Calculated properties

- AgInSe2 in R-3m, -1.5% biaxial strain parallel to (11-20): MACE-MPA-0 (machine-learned potential) (remark: without LO-TO splitting) highest zone-center phonon frequency 147 cm⁻¹ [experiment: unstrained AgInSe2 (I-42d): highest zone-centre phonon 219 cm⁻¹ (single crystal, polarised far-infrared reflectivity at room temperature)]
- KTaAs2 in I-42d, -0.8% biaxial strain in the (001) plane: DFT-r2SCAN (remark: without LO-TO splitting) highest zone-center phonon frequency 301 cm⁻¹